Calculated properties

Task: estimate the PBEsol result for Cd₃O₄Zn in R3m, No. 160.
Answer: calculated band gap 0.00 eV
Experimentally, Cd3O4Zn (alloy, Fm-3m) has an optical gap of 2.8 eV.

Task: estimate the HSE06 result for CFLaN₂ in Cmcm, No. 63.
Answer: calculated band gap 3.97 eV

Task: estimate the r2SCAN result for Al₃NiPtZnZr₃ in P6̄, No. 174 (remark: doubtful: the average over energy may be far from the value at the Fermi level itself, and can even change the other way).
Answer: density of states within about 0.2 eV of the Fermi level 0.405 states/eV per atom

Q: What does SevenNet-0 (machine-learned potential) give for HgK₂Se in Fm3̄m, No. 225?
A: The bulk modulus is 19 GPa.

Q: What does PET-OMAD-S (machine-learned potential) give for CLu₄S₃ in I4/mmm, No. 139?
A: The lowest optical phonon at the zone centre (negative if imaginary) is 36.19 cm⁻¹.

Q: What does HSE06 give for Ba2Pt2RhAuB4 in C222?
A: The calculated band gap is 0.00 eV.

Task: estimate the SevenNet-l3i5 (machine-learned potential) result for TiNb2Mn3 in P4/mmm (+0.5% uniaxial strain along [100]).
Answer: volume 14.0 Å³/atom

Task: estimate the r2SCAN result for Mg₃S₄Zn in P4̄3m, No. 215 (remark: without LO-TO splitting).
Answer: top optical phonon 345 cm-1

Task: estimate the MACE-MPA-0 (machine-learned potential) result for O₆SnTi₂ in P3̄1m, No. 162.
Answer: energy of formation -2.68 eV/atom

Q: What does vdW-DF give for AgAuTe₂ in C2/m, No. 12?
A: The lowest optical phonon at the zone centre (negative if imaginary) is 47.53 cm⁻¹.

Q: What does PBEsol give for AgCrNi₂ in P4/mmm, No. 123?
A: The bulk modulus is 199 GPa.

Task: estimate the MACE-MPA-0 (machine-learned potential) result for In₄O₈Sn in C2/m, No. 12.
Answer: shear modulus (Hill average) 42.20 GPa, Young's modulus (Hill average) 110.7 GPa, Poisson's ratio (Hill average) 0.312, longitudinal speed of sound in a polycrystal 5.070 km/s, transverse speed of sound in a polycrystal 2.652 km/s and elastic Debye temperature 357.9 K

Task: estimate the LDA result for Pt7Ni in Fm-3m.
Answer: energy of formation -0.02 eV/atom

Q: What does DD-RSH-CAM give for AuC₂N₃ in Cmcm, No. 63 (+2.4% biaxial strain in the (001) plane, other dimensions held) (remark: doubtful: the step to a band edge, which was taken from another method's bands, may not hold here)?
A: The calculated band gap is 4.96 eV.

Q: What does PET-OMat-S+D3(BJ) (machine-learned potential) give for Ba₂Li₃P₃Sr in R32, No. 155?
A: The volume is 23.5 Å³/atom.

Task: estimate the HSE06 result for Mg₂S₅TeZn₄ in P3, No. 143.
Answer: elastic constant C33 107.2 GPa, elastic constant C44 22.77 GPa, Poisson's ratio (Hill average) 0.319, longitudinal speed of sound in a polycrystal 5.141 km/s, transverse speed of sound in a polycrystal 2.651 km/s and elastic Debye temperature 314.3 K